Q: What does PBE give for RuRhAl$_{2}$ in P4/mmm (remark: without LO-TO splitting)?
A: The highest phonon wavenumber at q = 0 (without LO–TO splitting) is 370 cm-1.

Task: estimate the LDA result for Al$_{2}$SeS in P-6m2.
Answer: enthalpy of formation -0.81 eV/atom

Task: estimate the r²SCAN result for Y$_{2}$NbTe$_{2}$S in P-3m1.
Answer: DOS within ~0.2 eV of E$_{F}$ 0.722 states/eV per atom

Task: estimate the PBE result for fcc nickel (no spin) (remark: doubtful).
Answer: DOS within ~0.4 eV of E$_{F}$ 2.107 states/eV per atom

Q: What does rev-vdW-DF2 give for AlBNP in P3m1?
A: The enthalpy of formation is -0.40 eV/atom.

Task: estimate the HSE06 result for Cs$_{2}$TiF$_{6}$ (cesium hexafluorotitanate(IV)) in P-3m1 (on the lattice of Cs2HfF6).
Answer: theoretical min. direct gap 7.173 eV

Q: What does WC give for KLi$_{3}$H$_{8}$N$_{4}$ in I-4?
A: The theoretical E$_{gap}$ is 2.34 eV.

Q: What does rev-vdW-DF2 give for NiAl$_{2}$ in P-3m1 (-0.8% uniaxial strain along [0001]) (remark: doubtful)?
A: The ⟨v$_{F}$⟩ is 5.766 10⁵ m/s.

Task: estimate the LAK result for MgGeN$_{2}$ (magnesium germanium nitride) in R-3m.
Answer: total-energy difference E − E_Pna21 297.0 meV/atom

Task: estimate the PBEsol result for Zr$_{2}$SSe$_{3}$ in C2 (on the lattice of Sn2SSe3).
Answer: average nearest-neighbor distance 2.471 Å and mean distance between the zirconium site and the 4 closest atoms 2.493 Å

Q: What does rigid-ion Morse (force field) give for SnSiO$_{4}$ in P2 (-1.5% uniaxial strain along [010])?
A: The cell volume per atom is 14.6 Å^3/atom.

Task: estimate the WC result for Mn$_{3}$Co$_{3}$Sn$_{2}$ in P-4m2 (-2.4% biaxial strain in the (001) plane).
Answer: magnetic moment 1.40 μ_B/atom

Task: estimate the PBEsol result for lanarkite-type lead oxymolybdate (+2% uniaxial strain along [100]).
Answer: longest O–neighbour distance in the first coordination sphere 2.303 Å and strain averaged over the two transverse directions -0.576 %

Task: estimate the r²SCAN result for Zr$_{2}$TiPdSi$_{4}$ in Pm (+1.2% biaxial strain in the (010) plane).
Answer: DOS within ~0.2 eV of E$_{F}$ 0.510 states/eV per atom, elastic strain energy 2.626 meV/atom and average in-plane stress (σ$_{xx}$ + σ$_{yy}$)/2 (tensile > 0) 2.013 GPa

In experiments on BaZrO3 (Pm-3m), the electronic permittivity is 4.
Task: estimate the r²SCAN result for cubic perovskite barium zirconium oxide (started as Pm-3m).
Answer: lowest zone-center optical phonon frequency (negative if imaginary) 104.8 cm-1, orientationally averaged electronic relative permittivity ε$_{r}$,∞ 4.482, directionally averaged long-wavelength refractive index 2.117 and optical anisotropy Δn (n$_{e}$ − n$_{o}$) 0.000

Q: What does HSE06@PBE give for GePSe$_{3}$ in C2/m?
A: The theoretical E$_{gap}$ is 1.24 eV.

Task: estimate the LDA result for YTlO$_{3}$ in R32.
Answer: electron effective mass m* 0.25 m₀

Task: estimate the PBE result for LiYSeTe in P3m1 (remark: without LO-TO splitting).
Answer: highest phonon wavenumber at q = 0 (without LO–TO splitting) 295 cm-1

Q: What does HSE06@PBE give for Sr$_{2}$BiNbO$_{6}$ in Pmm2?
A: The theoretical min. direct gap is 3.159 eV.

When MgZn2O3 (alloy, P63mc) is measured, the band gap is 3.99 eV (film, optical transmission).
Q: What does GLLB-SC give for MgZn$_{2}$O$_{3}$ in Imm2 (+2% uniaxial strain along [010])?
A: The theoretical min. direct gap is 3.408 eV.

Q: What does LDA give for SiSn in Ama2?
A: The cell volume per atom is 25.8 Å^3/atom.

Task: estimate the MACE-MPA-0+D3(BJ) (machine-learned potential) result for NaBH8O7 in P-1 (+2% biaxial strain in the (001) plane).
Answer: elastic strain energy 0.932 meV/atom and average in-plane stress (σ$_{xx}$ + σ$_{yy}$)/2 (tensile > 0) 0.851 GPa

Task: estimate the PBE result for TaTiSi2 in Cmmm.
Answer: cell volume per atom 15.3 Å^3/atom

Task: estimate the PBE result for ScPd$_{2}$In in Fm-3m (on the lattice of ScAg2In).
Answer: DOS within ~0.2 eV of E$_{F}$ 0.563 states/eV per atom, ⟨v$_{F}$⟩ 6.183 10⁵ m/s, isotropic shear modulus μ (Hill approximation) 27.52 GPa, Hill Young's modulus E$_{H}$ 73.22 GPa, single-crystal elastic constant C11 93.42 GPa and single-crystal elastic constant C12 61.15 GPa